Formula & Space group & System & Method & Remark & Result & measured \\
\hline
TaTiC$_2$ & I4$_1$/amd, no. 141 & point defect N$_{C}$, 1 in 16 & r2SCAN & - & lattice constant a 4.393 Å; cell parameter along the c axis 8.798 Å; avg. dopant–NN distance (6 neighbors) 2.224 Å; relative change in mean atomic volume -0.332 % & - \\
W$_3$Si$_4$ & I4/mmm, no. 139 & point defect Zn$_{Si}$ (10-fold site), 2.78% Zn & r2SCAN & - & lattice constant a 3.182 Å; cell parameter along the c axis 19.03 Å; avg. dopant–NN distance (10 neighbors) 2.632 Å; relative change in mean atomic volume 0.145 % & - \\
Al$_5$InP$_3$Sb$_3$ & P3m1, no. 156 & - & r2SCAN & - & lattice constant a 4.152 Å; cell parameter along the c axis 20.56 Å & - \\
ZrGa2-type Al$_2$Ti & - & - & r2SCAN & - & lattice constant a 3.917 Å; b-axis length 12.09 Å; cell parameter along the c axis 3.982 Å & a = 3.959, b = 12.094 Å (diffraction, on the paper's own axes) \\
3R beta-CuCNS & - & point defect Se$_{C}$, 25% Se & r2SCAN & - & lattice constant a 3.815 Å; cell parameter along the c axis 16.55 Å; ⟨d$_{NN}$⟩ at the dopant site 1.668 Å; relative change in mean atomic volume 3.133 % & - \\
Pd$_9$VTa$_2$ & P4/mmm, no. 123 & - & PBEsol & not the ground state & lattice constant a 3.901 Å; cell parameter along the c axis 11.68 Å & - \\
Co$_{13}$Rh$_3$ & P$\bar{6}$m2, no. 187 & point defect Cu$_{Rh}$ (site 1 of 2), 1 in 9 & r2SCAN & - & lattice constant a 5.070 Å; cell parameter along the c axis 8.215 Å; avg. dopant–NN distance (12 neighbors) 2.523 Å; relative change in mean atomic volume -0.577 % & - \\
Ti$_4$N & Cmmm, no. 65 & point defect As$_{N}$, 1 in 6 & r2SCAN & - & lattice constant a 7.119 Å; b-axis length 6.890 Å; cell parameter along the c axis 3.099 Å; avg. dopant–NN distance (6 neighbors) 2.367 Å; relative change in mean atomic volume 4.262 % & - \\
Ni$_3$Mg$_2$O$_8$ & C2/m, no. 12 & point defect N$_{O}$ (next to 1 Mg and 2 Ni), 1 in 16 & r2SCAN & - & lattice constant a 10.01 Å; b-axis length 5.596 Å; cell parameter along the c axis 4.745 Å; avg. dopant–NN distance (3 neighbors) 1.918 Å; relative change in mean atomic volume 0.308 % & - \\
Ti$_2$TaSi$_3$ & P2/m, no. 10 & - & r2SCAN & - & lattice constant a 2.852 Å; b-axis length 3.761 Å; cell parameter along the c axis 8.394 Å; volumetric mass density 6.708 g/cc; mean nearest-neighbour (NN) spacing 2.580 Å; cell angle beta (conventional cell) 97.07 ° & - \\
Al$_6$Cu$_2$AgNi & P3m1, no. 156 & - & r2SCAN & - & lattice constant a 4.148 Å; cell parameter along the c axis 10.04 Å; volumetric mass density 5.053 g/cc; mean nearest-neighbour (NN) spacing 2.456 Å; shortest interatomic distance 2.397 Å & - \\
BaZrO3 & I4/mcm & - & HSE06 & - & lattice constant a 5.928 Å; cell parameter along the c axis 8.389 Å; volumetric mass density 6.231 g/cc; mean nearest-neighbour (NN) spacing 2.260 Å; mean interatomic distance between barium and its 12 nearest neighbouring atoms 2.965 Å & BaZrO3 (cubic, Pm-3m): density = 6.26 g/cm³ (theoretical (X-ray) density) \\
Ag$_2$ClF$_2$ & Fddd, no. 70 & point defect Br$_{Cl}$, 1 in 6 & r2SCAN & - & lattice constant a 7.746 Å; b-axis length 9.065 Å; cell parameter along the c axis 9.667 Å; avg. dopant–NN distance (2 neighbors) 2.550 Å; relative change in mean atomic volume 0.884 % & - \\
Ti$_3$SiO$_8$ & Pm, no. 6 & - & PBEsol & - & lattice constant a 5.756 Å; b-axis length 3.656 Å; cell parameter along the c axis 8.749 Å & - \\
Ta$_6$Y$_3$ON$_{11}$ & Cm, no. 8 & far pair & r2SCAN & - & lattice constant a 10.13 Å; b-axis length 9.392 Å; cell parameter along the c axis 10.35 Å; shortest O···O pair distance d$_{min}$ 4.843 Å & - \\
KGeH$_3$ (germylpotassium) & Pm, no. 6 & point defect Sb$_{Ge}$, 1 in 6 & HSE06 & - & lattice constant a 7.417 Å; b-axis length 4.740 Å; cell parameter along the c axis 5.472 Å; avg. dopant–NN distance (3 neighbors) 1.816 Å; relative change in mean atomic volume 1.709 % & - \\